Calculations on monoclinic ordered Mg₀.₄Cd₀.₄Zn₀.₂Se (Cm) with MACE-MPA-0 (machine-learned potential) yield a volume of 28 Å³ per atom.

Calculations on tetragonal Ni₃CoFe₄ (P4mm) with MACE-MPA-0 (machine-learned potential) (remark: without LO-TO splitting) yield a highest zone-center phonon frequency of 254 cm⁻¹.

Calculations on orthorhombic AgNi (Pmma) (without spin polarization) with LDA yield a density of states within about 0.4 eV of the Fermi level of 1.726 states/eV per atom.

With GGA-PBEsol, we obtain for NbCo3NiAg (R3m) (at 4 GPa) a density of states within about 0.2 eV of the Fermi level of 1.063 states/eV per atom, a spin polarisation near the Fermi level of -42.92 % and a largest spin moment on one atom of 0.820 μB.

Calculations on monoclinic lanthanum dicarbide (C2/m) with r²SCAN yield a bulk modulus of 96 GPa. Measurements on LaC2 (tetragonal CaC2-type, I4/mmm) find a bulk modulus of 76.3 GPa (300 K, synchrotron powder XRD in diamond anvil cell).

With GGA-PBEsol, we obtain for orthorhombic Ga₂CoO₆ (Pnnm) (AFM, alternating (001) planes) a density of states within about 0.4 eV of the Fermi level of 0.603 states/eV per atom, a largest spin moment on one atom of 1.161 μB and an energy relative to the ferromagnetic start of 78.89 meV per Co atom.

With PET-OMat-S (machine-learned potential), we obtain for Zr2TiCo3Cu6 (Fmmm) (-0.8% biaxial strain in the (001) plane) a volume of 13 Å³ per atom.

With rev-vdW-DF2, we obtain for CrSCl (Pmmn) (+0.5% biaxial strain in the (001) plane) a lattice constant a of 3.444 Å, a lattice constant b of 4.752 Å, a lattice constant c of 7.283 Å, a density of 3.330 g/cm³, a mean distance to the nearest neighbour of 2.366 Å and a shortest distance from Cl to its first shell of neighbours of 2.362 Å.

With MACE-MPA-0 (machine-learned potential), we obtain for Rh5GaP (P4/mmm) a bulk modulus of 221 GPa.

With HSE, we obtain for rhombohedral ordered Zr₂In₀.₅Ga₀.₅C (R3̄m) a density of states within about 0.2 eV of the Fermi level of 0.243 states/eV per atom.

Calculations on CuInSn2O6 (R3) with GGA-PBEsol yield a density of states within about 0.2 eV of the Fermi level of 0.718 states/eV per atom.

With TM, we obtain for cubic RhThAs (P4̄3m) a reflectance at 589 nm of 52.64 %, a refractive index at 589 nm of 3.260, an extinction coefficient at 589 nm of 3.064, a refractive index at 193 nm of 1.281 and an extinction coefficient at 193 nm of 2.219.

Calculations on orthorhombic ordered In₀.₂₅Al₀.₇₅As₀.₇₅P₀.₂₅ (Amm2) (sheared by +3% between the [100] and [001] axes) with HSE yield an onset of strong absorption (10 per μm) of 3.182 eV, a reflectance at 589 nm of 26.61 %, a refractive index at 589 nm of 3.131, an extinction coefficient at 589 nm of 0.015, a refractive index at 193 nm of 1.930 and an extinction coefficient at 193 nm of 2.818.

Calculations on SrCa7Ni4 (P1) (+4.5% biaxial strain in the (100) plane) with GGA-PBEsol yield a density of states within about 0.4 eV of the Fermi level of 0.847 states/eV per atom, an energy relative to the unstrained cell of 14.63 meV/atom and a mean in-plane stress, positive in tension of 1.607 GPa.

Calculations on orthorhombic PdAg₂Se₂ (Cmc2₁) with r²SCAN yield a formation energy of -0.2 eV per atom.

Calculations on trigonal MoNbSe₄ (P3̄m1) (-0.75% strain applied along the [112̄0] axis) with TM yield a calculated band gap of 0.0 eV.

Calculations on ε-iron (+1% strain applied along the [11̄00] axis) with r²SCAN yield a density of states within about 0.2 eV of the Fermi level of 1.147 states/eV per atom, a mean Fermi velocity of 3.731 10⁵ m/s, an energy relative to the unstrained cell of 1.660 meV/atom and a uniaxial stress, positive in tension of 5.101 GPa.

With SOGGA, we obtain for hexagonal HfSe (P6₃/mmc) a bulk modulus of 145 GPa.

With r2SCAN+D3(BJ), we obtain for monoclinic C₆H₄N₂Se (P2₁/c) (external pressure of 6 GPa) a lowest optical phonon at the zone centre (negative if imaginary) of 44.19 cm⁻¹.

Calculations on monoclinic Ni₄Au₅ (C2/m) (ferromagnetic) with BEEF-vdW (remark: doubtful) yield a spin polarisation near the Fermi level of -33.83 %.

With PET-OMat-S (machine-learned potential), we obtain for tetragonal CuMnSc₂C (P4/mmm) (remark: not the ground state) a bulk modulus of 108 GPa.

With GGA-PBEsol, we obtain for V3Nb3Ge2Si (P-62m) (spins alternating (0001) planes) a volume of 15 Å³ per atom.

With r²SCAN, we obtain for tetragonal Zr₃Sr₄O₁₀ (I4/mmm) an onset of strong absorption (10 per μm) of 4.797 eV, a reflectance at 589 nm of 12.05 %, a refractive index at 589 nm of 2.063, an extinction coefficient at 589 nm of 0.000, a refractive index at 193 nm of 2.445 and an extinction coefficient at 193 nm of 1.073.

Calculations on monoclinic Mg₃Cd₃S₄Se₂ (C2/m) with r²SCAN yield a volume of 20 Å³ per atom.

Calculations on orthorhombic ordered Ba₀.₅Ca₀.₅RuO₃ (Pmn2₁) (external pressure of 5 GPa) with GGA-PBEsol yield a calculated band gap of 0.0 eV.

With GGA-PBEsol, we obtain for rhombohedral InZnPS (R3m) an elastic constant C33 of 128.5 GPa, an elastic constant C44 of 27.19 GPa, a Poisson's ratio (Hill average) of 0.303, a longitudinal speed of sound in a polycrystal of 4.971 km/s, a transverse speed of sound in a polycrystal of 2.643 km/s and an elastic Debye temperature of 311.5 K.

Calculations on monoclinic Be₂Si₂P₃Bi (C2) with SCAN+rVV10 yield a volume of 19 Å³ per atom.

Calculations on wurtz-stannite HgAg₂GeS₄ with HSE yield a volume of 23 Å³ per atom.

With r²SCAN, we obtain for monoclinic Al₂W₃Ti₂Ta (C2) a density of states within about 0.2 eV of the Fermi level of 1.028 states/eV per atom.

With LDA, we obtain for tetragonal Bi₂Ba₅OSe (P4/mmm) a hole mass (harmonic mean over directions) of 0.152 m_e.

Calculations on C6H18Cr2N12 (R-3) (at 1 GPa) with r2SCAN+rVV10 yield a change in volume of -4.781 %.

Calculations on hexagonal CrV₂C₆ (P6/mmm) (lattice parameters set to V₂CrB₆ values) with GGA-PBEsol yield a density of states within about 0.2 eV of the Fermi level of 0.782 states/eV per atom and a spin polarisation near the Fermi level of 16.17 %.